According to PBEsol+SOC, PtRh$_{6}$Cr (P4/mmm, tetragonal) has a net magnetic moment μ of 0.1 μB/atom.
At the r²SCAN+SOC level, Cd$_{2}$PbSeTe$_{2}$ (P3m1, trigonal) (at p = 1 GPa) shows a mean atomic volume of 36 Å3/atom.
At the DFT-r2SCAN level, wurtzstannite CdCu$_{2}$GeS$_{4}$ ((010)-plane biaxial strain: -0.5%) shows a calculated E$_{g}$^dir of 0.846 eV. Measurements on unstrained CdCu2GeS4 (orthorhombic wurtzite-like, Pmn21) find a band gap of 2.05 eV (quoted from earlier experiment).
At the DFT-r2SCAN level, Cu$_{2}$Rh$_{3}$Lu$_{3}$Mg (Amm2, orthorhombic) ((001)-plane biaxial strain: +1.6%) shows a maximum distance from Rh to its first-shell neighbors of 2.935 Å and a lattice strain Δd/d$_{0}$ of the (001) planes of -1.775 %.
According to DFT-HSE06, Sn$_{7}$Au$_{2}$Ca (I4/mmm, tetragonal) (under uniaxial strain of +2.25% in the [001] direction, other dimensions fixed) has a calculated band gap E$_{g}$ of 0.0 eV.
At the DFT-PBEsol level, Zr$_{2}$Hf$_{2}$C$_{2}$SeS (P$\bar{6}$m2, hexagonal) (ordered P$\bar{6}$m2 structure with 37% unlike-atom pairs) shows a mean atomic volume of 15 Å3/atom.
At the DFT-PBEsol level, PtCa$_{2}$ (Fm$\bar{3}$m, cubic) shows an E$_{f}$ of -0.7 eV atom⁻¹.
According to DFT-HSE06, NiCuO$_{2}$ (R$\bar{3}$m, rhombohedral) (lattice fixed to that of CuFeO$_{2}$) (remark: doubtful: a control may not isolate what it is meant to, or may not be quite as described) has a largest on-site spin moment of 1.300 μB.
At the DFT-HSE06 level, Y4NiGa3 (Imm2) (on the lattice of Y4PtGa3) shows a calculated band gap E$_{g}$ of 0.0 eV.
According to DFT-HSE06, Au$_{4}$HfSc$_{5}$ (P4/mmm, tetragonal) has a D(E) averaged from about 0.2 eV below to about 0.2 eV above E$_{F}$ of 0.548 states/eV per atom.
According to DFT-HSE06, PtZrSe$_{2}$Te$_{2}$ (P$\bar{3}$m1, trigonal) (remark: doubtful: it includes the strain energy of another functional's geometry) has an E$_{f}$ of -0.7 eV atom⁻¹.
According to DFT-PBEsol, Na$_{2}$CsP (Fm$\bar{3}$m, cubic) has a mean atomic volume of 27 Å3/atom.
According to DFT-HSE06, Sc$_{4}$Ba$_{3}$O$_{9}$ (R$\bar{3}$, rhombohedral) ((0001)-plane biaxial strain: -1%) (remark: doubtful: the cell's symmetry or starting geometry may have kept it from a lower structure) has a calculated E$_{g}$^dir of 5.313 eV.
According to DFT-PBEsol, Zr$_{3}$As$_{4}$ (I$\bar{4}$3d, cubic) (-2.4% [001] uniaxial strain) has a calculated band gap E$_{g}$ of 0.0 eV.
According to MS0, K$_{2}$CaSe$_{2}$ (P$\bar{3}$m1, trigonal) ((10$\bar{1}$0)-plane biaxial strain: +1.6%) has an electron effective mass m* of 0.30 m0.
At the SCAN+rVV10 level, Hf$_{2}$CN$_{4}$ (P$\bar{3}$m1, trigonal) shows a mean atomic volume of 12 Å3/atom.
According to PET-MAD-S 1.6 (machine-learned potential), Cu$_{2}$C$_{3}$S$_{3}$ (P$\bar{1}$, triclinic) has an E$_{f}$ of 0.0 eV atom⁻¹.
According to rVV10+SOC, VNbS$_{2}$Se$_{2}$ (P$\bar{3}$m1, trigonal) (↑↓↑↓ spin stacking of (0001) planes) has a net magnetic moment μ of 0.0 μB/atom.
At the rVV10 level, C6H8N2O2 (P21/c) (-1% biaxial strain in the (010) plane) shows an E$_{strained}$ − E$_{unstrained}$ of 0.212 meV/atom and an average in-plane stress (tensile positive) of -0.402 GPa.
According to MACE-MPA-0 (machine-learned potential), Al$_{2}$CoIr$_{2}$MoTi$_{2}$ (P$\bar{4}$m2, tetragonal) (remark: without LO-TO splitting) has a highest-frequency Γ mode without LO–TO splitting of 350 1/cm.
According to evGW0@r²SCAN, Ga$_{2}$MnS$_{2}$Se$_{2}$ (P1, triclinic) has a calculated band gap E$_{g}$ of 3.1 eV.
According to HSE06+BSE, Cu$_{2}$LuLaO$_{4}$ (P$\bar{3}$m1, trigonal) (remark: doubtful) has a binding energy of the lowest zero-momentum exciton of 0.923 eV, a spectral position of the lowest-energy bright exciton of 3.509 eV and a BSE refractive index at 589 nm of 2.307.
At the GFN1-xTB (tight binding) level, NbS (I4$_{1}$md, tetragonal) (remark: doubtful: it relaxed to a cell whose proportions differ from the given one's by over 8%) shows a mean atomic volume of 16 Å3/atom. Measurements on NbS (P-6m2) find a volume of 15.55 Å³/atom (diffraction).
At the DFT-r2SCAN level, CrMo2Mn6Si3 (C2/m) shows a D(E) averaged from about 0.4 eV below to about 0.4 eV above E$_{F}$ of 0.607 states/eV per atom.